Simulation summary

HSEsol gives triclinic BeGaBS4 (space group P1, #1) an energy of formation of -0.6 eV/atom.

DFT-r2SCAN predicts that monoclinic Sc3MgFe2Si4 (space group Cm, #8) has a largest atomic moment of 1.86 μB, a magnetisation of 0.01 T, a size of the spin polarisation at Fermi level of 2 % and a lead of parallel spins over the best other order of -52 meV per magnetic atom.

DFT-r2SCAN gives rhombohedral Na2Mn5Sb4 (space group R-3m, #166) a density of 4.91 g/cm³, an energy above competing phases of 127 meV/atom and a cohesive energy of 2.83 eV/atom.

When KPd2O3 (R-3m) is measured, the volume is 16.66 Å³/atom (293 K, diffraction). HSE06+D3 gives KPd2O3 (space group R-3m) a volume of 16 Å³/atom.

Experiment gives K2WO4 (C2/m) a formation enthalpy of -1510.3 kJ/mol. DFT-r2SCAN gives cubic K2WO4 (space group Fd-3m, #227) an energy of formation of -2.3 eV/atom.

In the lab, Cd3As2 (I41/acd) shows a Young's modulus of 49 GPa (polycrystal, ultrasonic wave velocities). r2SCAN+rVV10 predicts that tetragonal Cd3As2 (space group I-42d, #122) has a shear modulus of 20 GPa and a Young's modulus of 53 GPa.

DFT-HSE06 predicts that tetragonal CsKSe (space group P4/nmm, #129) has a computed band gap of 2.8 eV.

DFT-r2SCAN gives cubic Nb3As7 (space group Im-3m, #229) an energy of formation of -0.2 eV/atom.

DFT-r2SCAN gives orthorhombic CrSbSe3 (space group Pnma, #62) a density of 5.62 g/cm³, an energy above competing phases of -21 meV/atom and a cohesive energy of 3.30 eV/atom.

r2SCAN+U predicts that monoclinic Li2NiAlO4 (space group P2/m, #10) has a largest atomic moment of 0.96 μB, a magnetisation of 0.18 T and a lead of parallel spins over the best other order of 2 meV per magnetic atom.

DFT-r2SCAN gives monoclinic Ca3Th3Sb2Se6 (space group C2, #5) a net moment of 0.0 μB/atom.

r2SCAN+rVV10 gives monoclinic CsAuS3 (space group P21/m, #11) a computed band gap of 1.6 eV.

DFT-r2SCAN predicts that CaNi2Si (space group P63/mmc) has a bulk modulus of 89 GPa.

When La2O2Se (P-3m1) is measured, the volume is 20.44 Å³/atom (diffraction). DFT-PBE predicts that tetragonal La2O2Se (space group I4/mmm, #139) has a volume of 21 Å³/atom.

DFT-PBE predicts that tetragonal CrCoAs (space group P4/nmm, #129) has a net moment of 0.0 μB/atom.

r2SCAN+U gives orthorhombic La4CoO8 (space group Cmmm, #65) (remark: the magnetic order is undecided) a net moment of 0.1 μB/atom.

DFT-r2SCAN gives orthorhombic TiRe3B2 (space group Fmm2, #42) a bulk modulus of 343 GPa.

DFT-r2SCAN predicts that rhombohedral Ga4Hf3O12 (space group R3, #146) has a density of 8.21 g/cm³, an energy above competing phases of 115 meV/atom and a cohesive energy of 6.18 eV/atom.

DFT-r2SCAN gives monoclinic CoRhPt2Sn4 (space group P2/m, #10) an energy of formation of -0.4 eV/atom.

DFT-r2SCAN predicts that Co2Ge3S8 (space group I-4) has a largest altermagnetic splitting of 0.61 eV, a mean altermagnetic splitting of 0.138 eV and a lead of the best altermagnetic order over the best other of 0.4 meV per magnetic atom.

r2SCAN+rVV10 gives hexagonal NaBaAs (space group P-62m, #189) a volume of 30 Å³/atom.

r2SCANh gives matlockite-type EuOCl a computed band gap of 1.5 eV.

r2SCAN+rVV10 predicts that tetragonal Mn2ZnSb2 (space group P42/nmc, #137) has a density of 5.72 g/cm³, an energy above competing phases of 109 meV/atom and a cohesive energy of 2.92 eV/atom.

DFT-r2SCAN gives triclinic BaSiB2O6 (space group P1, #1) a shear modulus of 46 GPa and a Young's modulus of 116 GPa.

DFT-r2SCAN gives tetragonal SrCa2BN3 (space group P4/mmm, #123) a density of 3.31 g/cm³, an energy above competing phases of 44 meV/atom and a cohesive energy of 4.96 eV/atom.

r2SCAN+rVV10 gives monoclinic RbSbTe2 (space group C2/c, #15) a density of 4.49 g/cm³, an energy above competing phases of 28 meV/atom and a cohesive energy of 2.74 eV/atom.

r2SCAN+rVV10 gives rhombohedral Sr2Pb(PO4)2 (space group R-3m, #166) a net moment of 0.0 μB/atom.

In the lab, Gd2Co17 (R-3m) shows a saturation magnetisation of 0.73 T (Th2Zn17 type, 298 K). DFT-r2SCAN predicts that Gd2Co17 (space group R-3m) has a largest atomic moment of 7.31 μB, a magnetisation of 0.69 T, a size of the spin polarisation at Fermi level of 68 % and a lead of parallel spins over the best other order of -36 meV per magnetic atom.

DFT-r2SCAN predicts that orthorhombic Fe3Se5S (space group Pmn21, #31) has a bulk modulus of 129 GPa.

DFT-PBE predicts that hexagonal Li3U2Sb3 (space group P63/mcm, #193) has an energy of formation of -0.4 eV/atom.

r2SCAN+rVV10 gives rhombohedral TlCrO2 (space group R-3m, #166) an energy of formation of -1.7 eV/atom.

DFT-r2SCAN predicts that tetragonal KPN2 (space group I-42d, #122) has a computed band gap of 4.4 eV.